When Cs2K2AuSb (P-6m2) is calculated with r2SCAN+rVV10, the net magnetization is 0.00 Bohr magnetons per atom. When ferrosoferric oxide (No. 12) is calculated with r2SCAN+U, the net magnetization is 0.71 Bohr magnetons per atom. Measurements on Fe3O4 (magnetite) find a saturation moment per atom of 0.586 μB (extrapolated to 0 K). We ran r2SCAN on NaNbN2 (R-3m) and found that its net magnetization is 0.00 Bohr magnetons per atom. We ran PBE on CaPdTe (No. 62) and found that its net magnetization is 0.00 Bohr magnetons per atom. When MgIrPdGa (No. 216) is calculated with PBE, the net magnetization is 0.00 Bohr magnetons per atom. We ran r2SCAN+U on Li$_{4}$CoTiO$_{6}$ (No. 5) and found that its net magnetization is 0.00 Bohr magnetons per atom. We ran r2SCAN on Ba2Cr3RuAs4 (C2/m) and found that its net magnetization is 0.00 Bohr magnetons per atom. When NiAc2O4 (I4/mmm) is calculated with r2SCAN+U, the net magnetization is 0.00 Bohr magnetons per atom. We ran r2SCAN+rVV10 on Ca$_{2}$Mg$_{3}$CdAs$_{4}$ (No. 156) and found that its net magnetization is 0.00 Bohr magnetons per atom. We ran r2SCAN+rVV10 on Cr$_{3}$TiO$_{6}$ (No. 1) (remark: the magnetic order is undecided) and found that its net magnetization is 0.20 Bohr magnetons per atom. When KCo$_{2}$Ga$_{4}$ (No. 139) is calculated with r2SCAN, the net magnetization is 0.00 Bohr magnetons per atom. We ran r2SCAN on TlU$_{2}$O$_{6}$ (No. 67) and found that its net magnetization is 0.11 Bohr magnetons per atom. We ran PBE on NiFe$_{2}$TiO$_{6}$ (No. 146) and found that its net magnetization is 0.00 Bohr magnetons per atom. When rubidium chloroplatinate (No. 225) is calculated with r2SCAN+rVV10, the net magnetization is 0.00 Bohr magnetons per atom. When antiperovskite Mn$_{3}$HgN (No. 221) is calculated with r2SCAN, the net magnetization is 0.73 Bohr magnetons per atom. We ran r2SCAN+U on rhombohedral lithium iron(III) phosphate and found that its net magnetization is 0.00 Bohr magnetons per atom. We ran r2SCAN on ScPtP (No. 194) and found that its net magnetization is 0.00 Bohr magnetons per atom. When Mg$_{2}$P$_{3}$Br (No. 15) is calculated with r2SCANh, the net magnetization is 0.00 Bohr magnetons per atom. When L10 CoPt (P4/mmm) is calculated with PBE, the net magnetization is 1.14 Bohr magnetons per atom. In the lab, it shows a net moment of 1.2 μB/atom. When VTc2Ge (Fm-3m) is calculated with r2SCAN, the net magnetization is 0.00 Bohr magnetons per atom. When NaBiTc$_{2}$O$_{6}$ (No. 146) is calculated with HSE06, the net magnetization is 0.00 Bohr magnetons per atom. When Nd$_{2}$Mg$_{3}$Te$_{5}$ (No. 164) is calculated with r2SCAN+rVV10 (remark: 4f moments left out), the net magnetization is 0.00 Bohr magnetons per atom. We ran r2SCANh on LiLuW$_{2}$O$_{8}$ (No. 5) and found that its net magnetization is 0.00 Bohr magnetons per atom. When CsNb$_{2}$Cl$_{7}$ (No. 43) is calculated with HSE06, the net magnetization is 0.00 Bohr magnetons per atom.